First-principles data

PET-OMat-S (machine-learned potential) gives rhombohedral Cd1 K4 P2 in R3̄m a lattice thermal conductivity (κ_xx + κ_yy + κ_zz)/3 at 300 K of 0.999 W/m-K, a lattice contribution to the thermal conductivity normal to the c axis at 300 K of 1.002 W/m-K, a c-axis phonon thermal conductivity κ_ph at T = 300 K of 0.993 W/m-K and an isotropic average of the lattice thermal conductivity tensor at 300 K in the absence of isotopic disorder of 1.002 W/m-K.

PET-OMat-S (machine-learned potential) gives Al2NP in Pmc21 (-1% biaxial strain in the (010) plane) a lattice thermal conductivity (κ_xx + κ_yy + κ_zz)/3 at 300 K of 48.64 W/m-K and an isotropic average of the lattice thermal conductivity tensor at 300 K in the absence of isotopic disorder of 48.65 W/m-K.

GGA-PBEsol predicts that GaAlN2 in R-3m (at 4.5 GPa) (remark: doubtful) has a lattice thermal conductivity (κ_xx + κ_yy + κ_zz)/3 at 300 K of 21.98 W/m-K, a lattice contribution to the thermal conductivity normal to the c axis at 300 K of 22.20 W/m-K, a c-axis phonon thermal conductivity κ_ph at T = 300 K of 21.54 W/m-K and an isotropic average of the lattice thermal conductivity tensor at 300 K in the absence of isotopic disorder of 22.16 W/m-K.

r²SCAN predicts that Ca3MgC4N8 in R-3m has a lattice thermal conductivity (κ_xx + κ_yy + κ_zz)/3 at 300 K of 8.830 W/m-K, a lattice contribution to the thermal conductivity normal to the c axis at 300 K of 8.561 W/m-K, a c-axis phonon thermal conductivity κ_ph at T = 300 K of 9.369 W/m-K and an isotropic average of the lattice thermal conductivity tensor at 300 K in the absence of isotopic disorder of 8.902 W/m-K.

r²SCAN predicts that rhombohedral Be3 Cd1 S3 Se1 in R3m (remark: doubtful) has a lattice thermal conductivity (κ_xx + κ_yy + κ_zz)/3 at 300 K of 9.553 W/m-K, a c-axis phonon thermal conductivity κ_ph at T = 300 K of 2.772 W/m-K and an isotropic average of the lattice thermal conductivity tensor at 300 K in the absence of isotopic disorder of 9.788 W/m-K.

PET-OMAD-S (machine-learned potential) gives hexagonal Li1 O1 in P6̄2m a lattice thermal conductivity (κ_xx + κ_yy + κ_zz)/3 at 300 K of 6.360 W/m-K, a lattice contribution to the thermal conductivity normal to the c axis at 300 K of 5.234 W/m-K, a c-axis phonon thermal conductivity κ_ph at T = 300 K of 8.613 W/m-K and an isotropic average of the lattice thermal conductivity tensor at 300 K in the absence of isotopic disorder of 6.382 W/m-K.

PET-OMAD-S (machine-learned potential) gives orthorhombic Al1 As1 In1 P1 in Pmm2 ((001) in-plane biaxial strain of +2%) a lattice thermal conductivity (κ_xx + κ_yy + κ_zz)/3 at 300 K of 21.57 W/m-K and an isotropic average of the lattice thermal conductivity tensor at 300 K in the absence of isotopic disorder of 21.62 W/m-K.

PET-OMAD-S (machine-learned potential) predicts that orthorhombic As1 Ga2 P1 in Pmn2₁ has a lattice thermal conductivity (κ_xx + κ_yy + κ_zz)/3 at 300 K of 27.60 W/m-K and an isotropic average of the lattice thermal conductivity tensor at 300 K in the absence of isotopic disorder of 28.12 W/m-K. When GaP0.5As0.5 (alloy, F-43m) is measured, the thermal conductivity is 0.14 W/(cm K) (polycrystal, 273 K, Te-, Se- or Si-doped, n = 2-4e18 cm-3).

r²SCAN predicts that zinc-blende ZnSe in F-43m has a lattice thermal conductivity (κ_xx + κ_yy + κ_zz)/3 at 300 K of 20.09 W/m-K and an isotropic average of the lattice thermal conductivity tensor at 300 K in the absence of isotopic disorder of 21.31 W/m-K. When ZnSe (F-43m) is measured, the thermal conductivity is 19 W/(m K) (sphalerite).

PET-OMat-S (machine-learned potential) predicts that YSc3O6 in R-3 has a lattice thermal conductivity (κ_xx + κ_yy + κ_zz)/3 at 300 K of 7.164 W/m-K, a lattice contribution to the thermal conductivity normal to the c axis at 300 K of 8.204 W/m-K, a c-axis phonon thermal conductivity κ_ph at T = 300 K of 5.083 W/m-K and an isotropic average of the lattice thermal conductivity tensor at 300 K in the absence of isotopic disorder of 7.165 W/m-K.

PET-OMat-S (machine-learned potential) predicts that tetragonal Mg4 O5 Zn1 in I4/mmm (3 GPa) has a lattice thermal conductivity (κ_xx + κ_yy + κ_zz)/3 at 300 K of 17.65 W/m-K, a lattice contribution to the thermal conductivity normal to the c axis at 300 K of 20.11 W/m-K and an isotropic average of the lattice thermal conductivity tensor at 300 K in the absence of isotopic disorder of 18.38 W/m-K.

PET-OMAD-S (machine-learned potential) gives monoclinic C3 Cd1 Mg2 N6 in C2/m a lattice thermal conductivity (κ_xx + κ_yy + κ_zz)/3 at 300 K of 6.105 W/m-K and an isotropic average of the lattice thermal conductivity tensor at 300 K in the absence of isotopic disorder of 6.162 W/m-K.

PET-MAD-S 1.6 (machine-learned potential) predicts that tetragonal Al2 As2 Ga1 P1 in I4̄m2 (under uniaxial strain of -1% in the [001] direction) has a lattice thermal conductivity (κ_xx + κ_yy + κ_zz)/3 at 300 K of 34.93 W/m-K, a lattice contribution to the thermal conductivity normal to the c axis at 300 K of 39.65 W/m-K and an isotropic average of the lattice thermal conductivity tensor at 300 K in the absence of isotopic disorder of 35.44 W/m-K.

PET-OMat-S+D3(BJ) (machine-learned potential) predicts that InGaP2 in P3m1 (at 1 GPa) has a lattice thermal conductivity (κ_xx + κ_yy + κ_zz)/3 at 300 K of 38.03 W/m-K, a lattice contribution to the thermal conductivity normal to the c axis at 300 K of 40.10 W/m-K, a c-axis phonon thermal conductivity κ_ph at T = 300 K of 33.88 W/m-K and an isotropic average of the lattice thermal conductivity tensor at 300 K in the absence of isotopic disorder of 39.17 W/m-K.

r²SCAN predicts that tetragonal Al1 As3 B2 in I4̄m2 (10 GPa) (remark: doubtful: two programs disagree under PBEsol) has a lattice thermal conductivity (κ_xx + κ_yy + κ_zz)/3 at 300 K of 109.5 W/m-K, a lattice contribution to the thermal conductivity normal to the c axis at 300 K of 129.0 W/m-K, a c-axis phonon thermal conductivity κ_ph at T = 300 K of 70.35 W/m-K and an isotropic average of the lattice thermal conductivity tensor at 300 K in the absence of isotopic disorder of 111.2 W/m-K.

GGA-PBEsol predicts that tetragonal Cu2 Hg1 Pb1 S4 in I4̄2m (remark: doubtful; metallic, and in good metals electrons carry most of the heat; the lattice part leaves out scattering by electrons, so may be too high) has a lattice thermal conductivity (κ_xx + κ_yy + κ_zz)/3 at 300 K of 2.497 W/m-K, a lattice contribution to the thermal conductivity normal to the c axis at 300 K of 2.965 W/m-K, a c-axis phonon thermal conductivity κ_ph at T = 300 K of 1.562 W/m-K and an isotropic average of the lattice thermal conductivity tensor at 300 K in the absence of isotopic disorder of 2.512 W/m-K.

PET-OMat-S (machine-learned potential) predicts that Al5P4As in I-4m2 (at 2 GPa) has a lattice thermal conductivity (κ_xx + κ_yy + κ_zz)/3 at 300 K of 43.11 W/m-K, a lattice contribution to the thermal conductivity normal to the c axis at 300 K of 51.02 W/m-K and an isotropic average of the lattice thermal conductivity tensor at 300 K in the absence of isotopic disorder of 43.11 W/m-K.

PET-OMAD-S+D3(BJ) (machine-learned potential) gives NiAs-type MgSe a lattice thermal conductivity (κ_xx + κ_yy + κ_zz)/3 at 300 K of 6.536 W/m-K, a lattice contribution to the thermal conductivity normal to the c axis at 300 K of 5.800 W/m-K, a c-axis phonon thermal conductivity κ_ph at T = 300 K of 8.009 W/m-K and an isotropic average of the lattice thermal conductivity tensor at 300 K in the absence of isotopic disorder of 6.774 W/m-K.

PET-OMAD-S (machine-learned potential) gives chalcopyrite CuGaSe₂ in I4̄2d (2 GPa) a lattice thermal conductivity (κ_xx + κ_yy + κ_zz)/3 at 300 K of 7.908 W/m-K, a lattice contribution to the thermal conductivity normal to the c axis at 300 K of 7.861 W/m-K, a c-axis phonon thermal conductivity κ_ph at T = 300 K of 8.002 W/m-K and an isotropic average of the lattice thermal conductivity tensor at 300 K in the absence of isotopic disorder of 7.994 W/m-K.

PET-MAD-S 1.6+D3(BJ) (machine-learned potential) predicts that tetragonal Cd1 Li2 Mg1 P2 in P4̄m2 has a lattice thermal conductivity (κ_xx + κ_yy + κ_zz)/3 at 300 K of 4.877 W/m-K, a lattice contribution to the thermal conductivity normal to the c axis at 300 K of 5.368 W/m-K, a c-axis phonon thermal conductivity κ_ph at T = 300 K of 3.894 W/m-K and an isotropic average of the lattice thermal conductivity tensor at 300 K in the absence of isotopic disorder of 4.996 W/m-K.

rev-vdW-DF2 gives r-BN in R3m (3 GPa) (remark: doubtful: two programs disagree under rev-vdW-DF2) a lattice thermal conductivity (κ_xx + κ_yy + κ_zz)/3 at 300 K of 300.1 W/m-K, a lattice contribution to the thermal conductivity normal to the c axis at 300 K of 440.8 W/m-K and an isotropic average of the lattice thermal conductivity tensor at 300 K in the absence of isotopic disorder of 353.1 W/m-K. In the lab, BN (P63/mmc) at ambient pressure shows a thermal conductivity of 420 W/(m K) (in the basal plane, 295 K, time-domain thermoreflectance). In the lab, BN (cubic, F-43m) at ambient pressure shows a thermal conductivity of 740 W/(m K) (296 K).

r²SCAN predicts that ZnGa₂O₄ spinel has a lattice thermal conductivity (κ_xx + κ_yy + κ_zz)/3 at 300 K of 25.39 W/m-K and an isotropic average of the lattice thermal conductivity tensor at 300 K in the absence of isotopic disorder of 25.83 W/m-K. Experiment gives ZnGa2O4 (Fd-3m) a thermal conductivity of 22.1 W/(m K) (single crystal, 295 K, laser flash diffusivity).

PET-MAD-S 1.6 (machine-learned potential) predicts that monoclinic AlNbO4 in C2/m has a lattice thermal conductivity (κ_xx + κ_yy + κ_zz)/3 at 300 K of 14.07 W/m-K and an isotropic average of the lattice thermal conductivity tensor at 300 K in the absence of isotopic disorder of 14.08 W/m-K. In experiments on it, the thermal conductivity is 2 W/(m K) (polycrystal, 90.6% dense, 298 K, laser flash with DSC heat capacity).

r²SCAN predicts that cadmoselite (CdSe) has a lattice thermal conductivity (κ_xx + κ_yy + κ_zz)/3 at 300 K of 8.244 W/m-K, a lattice contribution to the thermal conductivity normal to the c axis at 300 K of 8.128 W/m-K, a c-axis phonon thermal conductivity κ_ph at T = 300 K of 8.475 W/m-K and an isotropic average of the lattice thermal conductivity tensor at 300 K in the absence of isotopic disorder of 8.463 W/m-K. In the lab, CdSe (P63mc) shows a thermal conductivity of 6.2 W/(m K) (wurtzite, single crystal), a thermal conductivity of 6.2 W/(m K) (hexagonal, point group 6mm, single crystal, in the basal plane, 293 K) and a thermal conductivity of 6.9 W/(m K) (hexagonal, single crystal, along c, undoped).

GGA-PBEsol predicts that cubic diamond (C) has a lattice thermal conductivity (κ_xx + κ_yy + κ_zz)/3 at 300 K of 2333 W/m-K and an isotropic average of the lattice thermal conductivity tensor at 300 K in the absence of isotopic disorder of 3229 W/m-K. When C (Fd-3m) is measured, the thermal conductivity is 2000 W/(m K) (diamond, 293 K).

PET-OMat-S (machine-learned potential) gives CdSnAs2 in P-4m2 (+2.4% biaxial strain in the (001) plane) a lattice thermal conductivity (κ_xx + κ_yy + κ_zz)/3 at 300 K of 8.446 W/m-K, a lattice contribution to the thermal conductivity normal to the c axis at 300 K of 9.023 W/m-K, a c-axis phonon thermal conductivity κ_ph at T = 300 K of 7.293 W/m-K and an isotropic average of the lattice thermal conductivity tensor at 300 K in the absence of isotopic disorder of 8.625 W/m-K. Experiment gives unstrained CdSnAs2 (I-42d) a thermal conductivity of 4 W/(m K) (298 K). Experiment gives unstrained CdSnAs2 (chalcopyrite, I-42d) a thermal conductivity of 4 W/(m K) (300 K).

GGA-PBEsol predicts that tetragonal Ba1 Br2 F2 Sr1 in P4mm (remark: doubtful: two programs disagree under PBEsol) has a lattice thermal conductivity (κ_xx + κ_yy + κ_zz)/3 at 300 K of 1.727 W/m-K, a lattice contribution to the thermal conductivity normal to the c axis at 300 K of 2.016 W/m-K, a c-axis phonon thermal conductivity κ_ph at T = 300 K of 1.149 W/m-K and an isotropic average of the lattice thermal conductivity tensor at 300 K in the absence of isotopic disorder of 1.733 W/m-K.

PET-MAD-S 1.6 (machine-learned potential) gives tetragonal ZrOS a lattice thermal conductivity (κ_xx + κ_yy + κ_zz)/3 at 300 K of 14.68 W/m-K, a lattice contribution to the thermal conductivity normal to the c axis at 300 K of 17.61 W/m-K, a c-axis phonon thermal conductivity κ_ph at T = 300 K of 8.822 W/m-K and an isotropic average of the lattice thermal conductivity tensor at 300 K in the absence of isotopic disorder of 15.06 W/m-K.

r²SCAN gives CdO in F-43m (at 3 GPa) a lattice thermal conductivity (κ_xx + κ_yy + κ_zz)/3 at 300 K of 10.05 W/m-K and an isotropic average of the lattice thermal conductivity tensor at 300 K in the absence of isotopic disorder of 10.31 W/m-K.

r²SCAN predicts that tetragonal K1 Na1 O1 in P4/nmm has a lattice thermal conductivity (κ_xx + κ_yy + κ_zz)/3 at 300 K of 2.431 W/m-K, a lattice contribution to the thermal conductivity normal to the c axis at 300 K of 2.750 W/m-K, a c-axis phonon thermal conductivity κ_ph at T = 300 K of 1.792 W/m-K and an isotropic average of the lattice thermal conductivity tensor at 300 K in the absence of isotopic disorder of 2.433 W/m-K.

r²SCAN predicts that tetragonal Mg2 O3 Zn1 in P4/nmm (under uniaxial strain of -1.5% in the [100] direction) has a lattice thermal conductivity (κ_xx + κ_yy + κ_zz)/3 at 300 K of 16.40 W/m-K, a lattice contribution to the thermal conductivity normal to the c axis at 300 K of 18.47 W/m-K, a c-axis phonon thermal conductivity κ_ph at T = 300 K of 12.27 W/m-K and an isotropic average of the lattice thermal conductivity tensor at 300 K in the absence of isotopic disorder of 16.92 W/m-K.

r²SCAN gives tetragonal Al2 Ga3 Sb5 in I4̄m2 (remark: doubtful) a lattice thermal conductivity (κ_xx + κ_yy + κ_zz)/3 at 300 K of 37.88 W/m-K.